{"formula": "ZrNi2Ge", "sg": "P63/mmc", "xc": "DFT-LDA", "volume [Å³ per atom]": 13.7}
{"formula": "Ca3S2Te", "sg": "P-3m1", "case": "(0001) in-plane biaxial strain of -0.75%", "xc": "GGA-PBEsol", "volume [Å³ per atom]": 24.8}
{"formula": "Sc2InS", "sg": "R3m", "xc": "DFT-LDA", "volume [Å³ per atom]": 19.7}
{"formula": "Ruddlesden-Popper barium orthostannate", "sg": "I4/mmm", "experiment": "volume 16.17 Å³/atom (diffraction)", "xc": "r2SCAN+D3(BJ)-ATM", "volume [Å³ per atom]": 16.3}
{"formula": "Zn3Cd2In2S8", "sg": "F222", "case": "(001) in-plane biaxial strain of -1.2%", "xc": "r²SCAN", "volume [Å³ per atom]": 22.9}
{"formula": "CrCdInF6", "sg": "P312", "xc": "HSE", "volume [Å³ per atom]": 17.9}
{"formula": "RaTiO3", "sg": "Pm-3m", "xc": "GGA-PBEsol", "volume [Å³ per atom]": 13.0}
{"formula": "Cd3Zn5O8", "sg": "P3m1", "xc": "GGA-PBEsol", "volume [Å³ per atom]": 13.3}
{"formula": "In3SbSe2", "sg": "I4/mmm", "xc": "r2SCAN-L", "volume [Å³ per atom]": 26.5}
{"formula": "NiPdO2", "sg": "I4122", "xc": "r²SCAN", "volume [Å³ per atom]": 11.1}
{"formula": "In4P3Bi", "sg": "P-43m", "xc": "DFT-LDA", "volume [Å³ per atom]": 27.3}
{"formula": "CsAgI2", "sg": "P4/nmm", "xc": "r²SCAN", "volume [Å³ per atom]": 43.3}